First-principles data

crystal; symmetry; system; theory; theoretical band gap [eV]; measured
AlGaO3; R3c; -; GGA-PBE; 3.49; AlGaO3 (alloy, R-3c): band gap 6.45 eV (film, XPS energy-loss onset)
SrSiSb; R3; -; HSE06 hybrid DFT; 0.00; -
Ag5Ti2F13; C2/m; +1.5% biaxial strain in the (001) plane; r2SCAN+rVV10; 2.11; -
SnSe₂; -; 2D form, in-plane ε_xx = ε_yy = -1.2%; GLLB-SC; 1.46; -